Relaxed structures from a DFT study of vanadium (V, which isn't a vacancy) on Bi's site in Bi2Se3 (R-3m)

They can include metastable forms and reference structures, such as a clean host or a free molecule. Learned potentials proposed many of the starting structures, and made any amorphous part.

A periodic cell (Bi19Se30V, charge +2), relaxed in HSE06 with forces of up to 0.14 eV/Å left:
50
Lattice="-10.3616 3.5894 0 -4.1447 -4.7858 -9.76 -6.217 -5.9823 9.76" pbc="T T T"
Bi -12.403 -2.382 -7.814
Bi -8.279 -2.416 -7.831
Se -14.525 -3.566 -6.327
Se -10.358 -3.633 -6.324
Se -6.214 -3.622 -6.317
Se -12.395 0.039 -6.298
Se -16.613 -4.781 -3.454
Se -14.482 -1.214 -3.452
Se -12.451 -4.784 -3.414
Se -8.258 -4.803 -3.424
Se -10.312 -1.242 -3.402
Se -6.189 -1.198 -3.441
Bi -18.652 -5.951 -1.928
Bi -14.511 -5.988 -1.911
Bi -10.359 -5.996 -1.886
Bi -6.22 -5.987 -1.913
Bi -12.457 -2.408 -1.89
Bi -8.294 -2.401 -1.916
Bi -4.142 -2.406 -1.912
Bi -10.365 1.225 -1.924
Se -16.587 -7.158 0.019
Se -12.444 -7.158 -0.002
Se -8.29 -7.193 0.002
Se -10.316 -3.594 0.024
Se -8.262 -0.02 0.043
Se -4.178 0.004 -0.011
Se -0.055 -0.02 0.032
Se -6.005 -3.726 0.178
Se -14.474 -3.322 0.194
Se -12.652 -0.119 0.167
V -14.545 -1.143 1.739
Bi -16.554 -4.793 1.902
Bi -8.27 -4.766 1.936
Bi -12.474 -4.736 1.94
Bi -10.459 -1.197 1.921
Bi -6.276 -1.229 1.881
Bi -2.023 -1.214 1.869
Bi -10.353 -8.356 1.975
Se -4.151 -2.778 3.139
Se -5.921 -5.827 3.169
Se -12.73 -2.233 3.224
Se -8.33 -2.385 3.44
Se -14.493 -5.968 3.458
Se -10.342 -5.941 3.478
Se -8.284 -7.201 6.327
Se -14.584 -3.63 6.316
Se -6.238 -3.595 6.324
Se -10.386 -3.526 6.328
Bi -12.444 -4.797 7.858
Bi -8.304 -4.758 7.869

A periodic cell (Bi19Se30V, net moment 2 μB), relaxed in HSE06:
50
Lattice="-10.3616 3.5894 0 -4.1447 -4.7858 -9.76 -6.217 -5.9823 9.76" pbc="T T T"
Se -4.159 -4.782 -9.756
Bi -12.417 -2.391 -7.82
Bi -8.288 -2.402 -7.824
Se -14.513 -3.59 -6.316
Se -10.348 -3.603 -6.312
Se -6.237 -3.606 -6.308
Se -12.412 0.037 -6.306
Se -16.592 -4.795 -3.431
Se -12.461 -4.793 -3.421
Se -8.293 -4.791 -3.42
Se -14.508 -1.213 -3.449
Se -10.322 -1.226 -3.407
Se -6.219 -1.197 -3.423
Bi -18.674 -5.971 -1.885
Bi -14.53 -5.992 -1.908
Bi -10.374 -5.988 -1.886
Bi -6.225 -5.988 -1.914
Bi -12.447 -2.406 -1.896
Bi -8.299 -2.387 -1.903
Bi -4.143 -2.392 -1.927
Bi -10.354 1.218 -1.889
Se -16.594 -7.174 0.009
Se -12.438 -7.176 0.006
Se -8.303 -7.194 -0.001
Se -10.346 -3.587 0.006
Se -8.301 -0.002 0.018
Se -4.16 -0.001 0.002
Se -6.032 -3.69 0.118
Se -14.497 -3.395 0.103
Se -12.61 -0.099 0.115
V -14.501 -1.196 1.635
Bi -8.228 -4.788 1.928
Bi -16.543 -4.725 1.928
Bi -12.449 -4.728 1.92
Bi -6.189 -1.269 1.923
Bi -2.103 -1.268 1.927
Bi -10.418 -1.211 1.915
Bi -10.368 -8.366 1.959
Se -5.935 -5.822 3.209
Se -4.145 -2.692 3.209
Se -12.704 -2.235 3.204
Se -14.494 -5.949 3.447
Se -8.305 -2.403 3.439
Se -10.344 -5.943 3.451
Se -8.28 -7.185 6.329
Se -14.564 -3.627 6.345
Se -6.237 -3.59 6.336
Se -10.397 -3.547 6.343
Bi -12.457 -4.788 7.899
Bi -8.293 -4.771 7.876

A periodic cell (Bi19Se30V, charge -1, net moment 3 μB), relaxed in HSE06:
50
Lattice="-10.3616 3.5894 0 -4.1447 -4.7858 -9.76 -6.217 -5.9823 9.76" pbc="T T T"
Bi -12.429 -2.396 -7.835
Bi -8.29 -2.39 -7.833
Se -14.521 -3.598 -6.319
Se -10.353 -3.594 -6.324
Se -6.24 -3.596 -6.317
Se -12.419 0.026 -6.315
Se -16.587 -4.795 -3.43
Se -12.46 -4.795 -3.42
Se -8.294 -4.79 -3.415
Se -14.518 -1.207 -3.442
Se -10.341 -1.217 -3.404
Se -6.226 -1.207 -3.419
Bi -18.675 -5.978 -1.888
Bi -14.532 -5.976 -1.903
Bi -10.372 -5.98 -1.892
Bi -6.21 -5.981 -1.894
Bi -12.448 -2.399 -1.87
Bi -8.289 -2.385 -1.889
Bi -4.144 -2.397 -1.906
Bi -10.369 1.207 -1.884
Se -10.364 -10.76 -0.005
Se -16.595 -7.188 0
Se -12.438 -7.191 -0.001
Se -8.303 -7.191 -0.002
Se -10.367 -3.584 -0.01
Se -8.293 0.011 -0.01
Se -4.154 0.006 -0.003
Se -6.097 -3.652 0.065
Se -14.502 -3.46 0.064
Se -12.549 -0.065 0.07
V -14.498 -1.2 1.678
Bi -10.368 -8.369 1.946
Bi -8.205 -4.801 1.942
Bi -16.542 -4.713 1.934
Bi -12.442 -4.713 1.929
Bi -6.175 -1.274 1.925
Bi -2.119 -1.271 1.922
Bi -10.429 -1.229 1.927
Se -6.017 -5.872 3.26
Se -4.142 -2.606 3.252
Se -12.613 -2.284 3.257
Se -10.341 -5.953 3.447
Se -14.495 -5.945 3.448
Se -8.286 -2.409 3.445
Se -8.286 -7.189 6.326
Se -14.556 -3.614 6.337
Se -10.38 -3.554 6.34
Se -6.227 -3.588 6.328
Bi -12.469 -4.78 7.887
Bi -8.295 -4.772 7.863

A periodic cell (Bi19Se30V, charge +1, net moment 1 μB), relaxed in HSE06 with forces of up to 0.12 eV/Å left:
50
Lattice="-10.3616 3.5894 0 -4.1447 -4.7858 -9.76 -6.217 -5.9823 9.76" pbc="T T T"
Bi -12.4 -2.385 -7.81
Bi -8.28 -2.418 -7.822
Se -14.507 -3.572 -6.314
Se -10.346 -3.611 -6.304
Se -6.223 -3.617 -6.309
Se -12.403 0.037 -6.306
Se -16.6 -4.791 -3.44
Se -12.463 -4.788 -3.423
Se -8.287 -4.792 -3.428
Se -14.494 -1.217 -3.437
Se -10.322 -1.238 -3.409
Se -6.209 -1.192 -3.425
Bi -18.665 -5.96 -1.909
Bi -14.523 -5.994 -1.913
Bi -10.369 -5.996 -1.897
Bi -6.234 -5.993 -1.91
Bi -12.46 -2.409 -1.901
Bi -8.307 -2.39 -1.916
Bi -4.143 -2.395 -1.907
Bi -10.353 1.22 -1.9
Se -16.589 -7.15 0.025
Se -12.439 -7.159 0.009
Se -8.3 -7.197 -0.003
Se -10.318 -3.606 0.036
Se -8.304 -0.02 0.041
Se -4.164 0.005 -0.006
Se -0.035 -0.007 0.015
Se -14.499 -3.372 0.126
Se -12.654 -0.119 0.142
Se -5.992 -3.714 0.153
V -14.525 -1.193 1.719
Bi -16.535 -4.774 1.9
Bi -8.277 -4.753 1.896
Bi -12.473 -4.748 1.913
Bi -6.211 -1.257 1.912
Bi -10.412 -1.173 1.906
Bi -2.064 -1.249 1.904
Bi -10.358 -8.362 1.958
Se -5.881 -5.797 3.16
Se -4.143 -2.73 3.177
Se -12.74 -2.21 3.18
Se -10.338 -5.929 3.442
Se -8.33 -2.384 3.427
Se -14.498 -5.964 3.454
Se -8.283 -7.195 6.336
Se -14.573 -3.63 6.327
Se -10.404 -3.551 6.333
Se -6.236 -3.596 6.322
Bi -12.449 -4.794 7.874
Bi -8.293 -4.775 7.87

A periodic cell (Bi19Se30V, charge +2), relaxed in DD-RSH-CAM:
50
Lattice="-10.3616 3.5894 0 -4.1447 -4.7858 -9.76 -6.217 -5.9823 9.76" pbc="T T T"
Se -4.192 -4.799 -9.719
Bi -12.4 -2.371 -7.786
Bi -8.277 -2.434 -7.815
Se -14.514 -3.559 -6.3
Se -10.351 -3.64 -6.294
Se -6.217 -3.631 -6.292
Se -12.395 0.038 -6.272
Se -16.607 -4.79 -3.467
Se -14.494 -1.223 -3.453
Se -12.465 -4.779 -3.432
Se -8.27 -4.792 -3.434
Se -10.327 -1.239 -3.407
Se -6.208 -1.191 -3.442
Bi -18.654 -5.951 -1.93
Bi -14.517 -5.98 -1.919
Bi -10.361 -5.994 -1.905
Bi -6.224 -5.995 -1.909
Bi -12.467 -2.404 -1.895
Bi -8.306 -2.4 -1.916
Bi -4.15 -2.401 -1.912
Bi -10.363 1.223 -1.919
Se -8.304 -7.2 0.007
Se -16.587 -7.137 0.039
Se -12.445 -7.142 0.024
Se -10.312 -3.606 0.041
Se -4.167 0.004 -0.009
Se -8.285 -0.029 0.076
Se -5.937 -3.754 0.199
Se -14.501 -3.306 0.197
Se -12.694 -0.138 0.184
V -14.525 -1.166 1.81
Bi -16.538 -4.807 1.888
Bi -12.482 -4.794 1.902
Bi -8.303 -4.744 1.889
Bi -10.407 -1.154 1.904
Bi -6.257 -1.232 1.882
Bi -2.019 -1.212 1.865
Bi -10.348 -8.362 1.979
Se -5.848 -5.777 3.139
Se -4.139 -2.816 3.145
Se -12.791 -2.192 3.153
Se -8.336 -2.37 3.435
Se -14.495 -5.98 3.466
Se -10.349 -5.925 3.467
Se -8.273 -7.196 6.318
Se -14.576 -3.632 6.309
Se -6.236 -3.599 6.304
Se -10.399 -3.536 6.308
Bi -12.436 -4.793 7.844
Bi -8.302 -4.773 7.852

A periodic cell (Bi19Se30V, charge +2), relaxed in DD-RSH-CAM with forces of up to 0.10 eV/Å left:
50
Lattice="-10.3616 3.5894 0 -4.1447 -4.7858 -9.76 -6.217 -5.9823 9.76" pbc="T T T"
Bi -12.429 -2.41 -7.811
Bi -8.294 -2.406 -7.813
Se -14.535 -3.596 -6.291
Se -10.353 -3.619 -6.29
Se -6.241 -3.619 -6.289
Se -12.425 0.029 -6.285
Se -16.596 -4.791 -3.464
Se -12.45 -4.79 -3.459
Se -8.279 -4.796 -3.456
Se -14.503 -1.203 -3.473
Se -6.199 -1.194 -3.462
Se -10.318 -1.229 -3.433
Bi -18.662 -5.954 -1.899
Bi -14.514 -5.989 -1.933
Bi -10.367 -5.984 -1.909
Bi -6.223 -5.975 -1.939
Bi -12.435 -2.405 -1.914
Bi -8.288 -2.381 -1.931
Bi -4.139 -2.385 -1.939
Bi -10.348 1.238 -1.918
Se -16.59 -7.174 0.01
Se -12.444 -7.18 -0.007
Se -8.299 -7.186 0.003
Se -10.363 -3.586 -0.003
Se -8.272 0.01 -0.001
Se -4.16 0.012 0.004
Se -0.021 -0.005 0.014
Se -6.039 -3.703 0.131
Se -14.493 -3.371 0.147
Se -12.61 -0.106 0.122
V -14.512 -1.193 1.659
Bi -16.56 -4.741 1.948
Bi -12.461 -4.732 1.949
Bi -6.204 -1.273 1.935
Bi -2.1 -1.269 1.927
Bi -10.432 -1.221 1.932
Bi -10.376 -8.368 1.976
Bi -8.231 -4.784 1.956
Se -4.157 -2.708 3.241
Se -5.972 -5.835 3.251
Se -12.664 -2.257 3.258
Se -14.507 -5.957 3.48
Se -10.356 -5.947 3.486
Se -8.301 -2.396 3.474
Se -8.289 -7.191 6.3
Se -14.554 -3.608 6.311
Se -6.223 -3.595 6.305
Se -10.367 -3.531 6.315
Bi -12.458 -4.785 7.88
Bi -8.289 -4.757 7.87

A periodic cell (Bi19Se30V, net moment 2 μB), relaxed in DD-RSH-CAM:
50
Lattice="-10.3616 3.5894 0 -4.1447 -4.7858 -9.76 -6.217 -5.9823 9.76" pbc="T T T"
Se -4.159 -4.784 -9.754
Bi -12.418 -2.391 -7.814
Bi -8.288 -2.402 -7.819
Se -14.512 -3.587 -6.298
Se -10.348 -3.603 -6.296
Se -6.236 -3.607 -6.292
Se -12.412 0.037 -6.289
Se -14.509 -1.214 -3.467
Se -16.594 -4.797 -3.448
Se -12.461 -4.795 -3.439
Se -8.294 -4.792 -3.437
Se -10.325 -1.227 -3.425
Se -6.219 -1.195 -3.439
Bi -18.674 -5.971 -1.891
Bi -14.53 -5.993 -1.916
Bi -10.374 -5.988 -1.892
Bi -6.227 -5.989 -1.923
Bi -12.446 -2.406 -1.905
Bi -8.3 -2.386 -1.91
Bi -4.143 -2.392 -1.934
Bi -10.354 1.218 -1.896
Se -16.592 -7.172 0.01
Se -12.439 -7.174 0.007
Se -8.303 -7.193 0
Se -10.347 -3.585 0.005
Se -8.3 -0.003 0.017
Se -4.159 -0.002 0.003
Se -6.039 -3.689 0.114
Se -14.499 -3.396 0.101
Se -12.604 -0.098 0.111
V -14.501 -1.197 1.643
Bi -8.231 -4.788 1.935
Bi -16.544 -4.725 1.935
Bi -12.448 -4.729 1.928
Bi -6.19 -1.268 1.929
Bi -2.101 -1.268 1.932
Bi -10.414 -1.211 1.923
Bi -10.368 -8.366 1.965
Se -5.944 -5.823 3.23
Se -4.144 -2.688 3.23
Se -12.694 -2.237 3.224
Se -14.494 -5.949 3.464
Se -10.346 -5.944 3.471
Se -8.303 -2.402 3.459
Se -8.279 -7.184 6.311
Se -14.562 -3.627 6.329
Se -6.236 -3.591 6.321
Se -10.396 -3.55 6.325
Bi -12.457 -4.787 7.892
Bi -8.294 -4.772 7.87

A periodic cell (Bi19Se30V, charge -1, net moment 3 μB), relaxed in DD-RSH-CAM:
50
Lattice="-10.3616 3.5894 0 -4.1447 -4.7858 -9.76 -6.217 -5.9823 9.76" pbc="T T T"
Bi -12.43 -2.396 -7.83
Bi -8.29 -2.39 -7.828
Se -14.52 -3.596 -6.301
Se -10.353 -3.592 -6.307
Se -6.239 -3.595 -6.3
Se -12.419 0.026 -6.298
Se -14.517 -1.209 -3.459
Se -16.589 -4.796 -3.447
Se -12.46 -4.797 -3.437
Se -8.294 -4.791 -3.431
Se -10.345 -1.217 -3.423
Se -6.226 -1.205 -3.435
Bi -18.675 -5.978 -1.895
Bi -14.532 -5.981 -1.911
Bi -10.372 -5.98 -1.898
Bi -6.211 -5.982 -1.9
Bi -12.447 -2.399 -1.877
Bi -8.293 -2.384 -1.897
Bi -4.143 -2.396 -1.913
Bi -10.366 1.209 -1.893
Se -10.364 -10.761 -0.005
Se -16.595 -7.188 0
Se -12.439 -7.19 -0.001
Se -8.303 -7.191 -0.001
Se -10.366 -3.583 -0.01
Se -8.294 0.01 -0.01
Se -4.154 0.006 -0.002
Se -6.107 -3.646 0.059
Se -14.503 -3.472 0.058
Se -12.539 -0.059 0.062
V -14.498 -1.199 1.688
Bi -8.208 -4.8 1.947
Bi -16.543 -4.716 1.94
Bi -12.442 -4.716 1.934
Bi -6.177 -1.272 1.93
Bi -2.117 -1.269 1.927
Bi -10.427 -1.227 1.932
Bi -10.368 -8.369 1.951
Se -6.033 -5.882 3.287
Se -4.141 -2.585 3.279
Se -12.596 -2.295 3.283
Se -10.342 -5.953 3.465
Se -14.495 -5.946 3.465
Se -8.286 -2.407 3.463
Se -8.286 -7.189 6.309
Se -14.552 -3.613 6.319
Se -10.38 -3.56 6.321
Se -6.227 -3.589 6.313
Bi -12.468 -4.779 7.881
Bi -8.296 -4.773 7.857

A periodic cell (Bi19Se30V, charge +1, net moment 1 μB), relaxed in DD-RSH-CAM with forces of up to 0.11 eV/Å left:
50
Lattice="-10.3616 3.5894 0 -4.1447 -4.7858 -9.76 -6.217 -5.9823 9.76" pbc="T T T"
Bi -12.421 -2.388 -7.819
Bi -8.292 -2.392 -7.811
Se -14.52 -3.585 -6.297
Se -10.353 -3.6 -6.292
Se -6.237 -3.597 -6.285
Se -12.417 0.044 -6.284
Se -16.595 -4.794 -3.457
Se -14.49 -1.211 -3.468
Se -6.199 -1.195 -3.455
Se -12.445 -4.799 -3.448
Se -8.271 -4.805 -3.447
Se -10.315 -1.233 -3.435
Bi -18.663 -5.977 -1.908
Bi -14.522 -6 -1.926
Bi -10.368 -5.996 -1.901
Bi -6.219 -5.989 -1.927
Bi -12.44 -2.413 -1.914
Bi -8.288 -2.394 -1.928
Bi -4.141 -2.397 -1.924
Bi -10.35 1.225 -1.912
Se -16.586 -7.171 0.006
Se -12.439 -7.172 -0.003
Se -8.293 -7.191 -0.002
Se -10.34 -3.588 0.001
Se -8.305 0.008 0
Se -4.175 0.001 0.002
Se -0.019 -0.005 0
Se -6.038 -3.699 0.133
Se -14.486 -3.399 0.114
Se -12.608 -0.093 0.114
V -14.507 -1.202 1.661
Bi -16.558 -4.738 1.936
Bi -12.459 -4.722 1.938
Bi -6.216 -1.262 1.935
Bi -2.095 -1.253 1.932
Bi -10.423 -1.203 1.922
Bi -10.375 -8.369 1.973
Bi -8.247 -4.776 1.951
Se -5.966 -5.834 3.227
Se -4.161 -2.676 3.212
Se -12.684 -2.24 3.239
Se -14.495 -5.941 3.484
Se -10.353 -5.947 3.483
Se -8.324 -2.394 3.478
Se -8.297 -7.193 6.305
Se -14.557 -3.624 6.301
Se -10.383 -3.56 6.315
Se -6.233 -3.6 6.311
Bi -12.454 -4.791 7.869
Bi -8.285 -4.779 7.87
